DFT results

When SSn₇Te₆ (space group R3̄m) is calculated with CAM-B3LYP, the theoretical minimum direct band gap is 2.158 eV. We ran HSE06 on ordered BeZn₁.₅Cd₀.₅SeTe₂ (space group C2) (uniaxial strain ∥ [100]: -1%) and found that its theoretical minimum direct band gap is 2.139 eV, its strain energy E_s is 0.405 meV/atom and its σ (uniaxial, tension positive) is -0.501 GPa. When orthorhombic Br₃CsPb is calculated with WC, the theoretical minimum direct band gap is 2.937 eV. We ran DD-RSH-CAM on F₃KLi₂ (space group Immm) and found that its theoretical minimum direct band gap is 13.88 eV. We ran DD-r²SCANH on RbAu (space group P-6m2) and found that its theoretical minimum direct band gap is 3.647 eV. In experiments on GaP0.25As0.75 (alloy, F-43m), the band gap is 1.72 eV (film, photoluminescence). We ran HSE06 on ordered GaP₀.₂₅As₀.₇₅ (space group Pm) and found that its theoretical minimum direct band gap is 1.579 eV. When O₄Sn₃Zn (space group Amm2) ((001) biaxial strain, ε_∥ = -3%, ε_⊥ = 0) is calculated with r²SCAN+D3(BJ), the theoretical minimum direct band gap is 2.119 eV. When BaBiO₆Sb (space group P312) is calculated with HSE06, the theoretical minimum direct band gap is 3.378 eV. We ran DD-RSH-CAM on NaPRb₂ (space group P6₃/mmc) (biaxially strained by +1.5% in the (0001) plane) and found that its theoretical minimum direct band gap is 1.115 eV. When BaI₅La (space group C2/c) is calculated with DD-r²SCANH+SOC, the theoretical minimum direct band gap is 3.789 eV. Measurements on MoTe2 (P63/mmc) find a smallest direct gap of 1.03 eV (room-temperature photoluminescence). When 2H-MoTe2 (space group P63/mmc) is calculated with TASK, the theoretical minimum direct band gap is 1.132 eV. When LaPSeSr (space group R3m) (biaxially strained by +0.8% in the (0001) plane) is calculated with HSE06, the theoretical minimum direct band gap is 1.942 eV. When Sr2ZrTiO6 (space group C2/m) (+1.6% biaxial strain in the (001) plane, other dimensions held) is calculated with HSE06, the theoretical minimum direct band gap is 4.091 eV. We ran HSEsol on LiAgTe (space group F-43m) and found that its theoretical minimum direct band gap is 1.575 eV. We ran r²SCAN+D3(BJ) on Hg2AsI2 (space group P-1) (on the lattice of Hg2SbI2) and found that its theoretical minimum direct band gap is 2.237 eV. When OSb₂Sr₄ (space group I4mm) (same cell size and shape as Sr₄Bi₂O) is calculated with DD-RSH-CAM+SOC, the theoretical minimum direct band gap is 1.704 eV. We ran DD-RSH-CAM on GaAlNAs (space group Cc) and found that its theoretical minimum direct band gap is 2.047 eV. In the lab, Al2GaN3 (alloy, P63mc) shows a band gap of 4.87 eV (film, optical transmittance and reflectance). When Al₂GaN₃ (space group P3̄m1) (strained +1.2% in shear between [0001] and [11̄00]) is calculated with HSE06, the theoretical minimum direct band gap is 5.474 eV. We ran SCAN0 on GaAl4As5 (space group I-4m2) and found that its theoretical minimum direct band gap is 2.937 eV. We ran HSE06+D3(BJ) on SbS2 (space group C2/m) (+1% biaxial strain in the (001) plane) and found that its theoretical minimum direct band gap is 1.158 eV, its strain energy E_s is 1.406 meV/atom and its ⟨σ_∥⟩ (tension positive) is 1.018 GPa. We ran r²SCANh on wurtzite Si₀.₅Ge₀.₅ (under 4 GPa pressure) and found that its theoretical minimum direct band gap is 1.416 eV. We ran optPBE-vdW on SrHfSe3 (space group P-1) and found that its theoretical minimum direct band gap is 0.421 eV. When SeTe₅W₃ (space group Cm) is calculated with PBE0-1/3, the theoretical minimum direct band gap is 2.502 eV. When ordered Ba₀.₂₅Sr₀.₇₅HfO₃ (space group P4/mmm) (same cell size and shape as BaSr₃Ti₄O₁₂) is calculated with GW (G0W0@r²SCAN), the theoretical minimum direct band gap is 5.794 eV.